Task: estimate the hybrid DFT (HSE06) result for monoclinic PtVB<sub>5</sub>P<sub>6</sub>O<sub>26</sub> (P2).
Answer: computed minimum direct energy gap 2.25 eV

Task: estimate the hybrid DFT (HSE06) result for monoclinic BiO<sub>2</sub> (bismuth tetroxide) (C2/c).
Answer: computed minimum direct energy gap 2.42 eV
Measurements on it find an optical gap of 2.0 eV (monoclinic, powder, UV-Vis diffuse reflectance).

Q: What does hybrid DFT (HSE06) give for GaSb (gallium antimonide)?
A: The computed minimum direct energy gap is 0.86 eV.
Experimentally, GaSb (F-43m) has a band gap of 0.72 eV (sphalerite, at Γ).

Task: estimate the hybrid DFT (HSE06) result for Ga2Te5 (I4/m).
Answer: computed minimum direct energy gap 1.55 eV and computed band gap in the presence of spin-orbit coupling 1.44 eV
As measured, Ga2Te5 (I4/m) has a smallest direct gap of 1.36 eV (film, optical absorption corrected for scattering).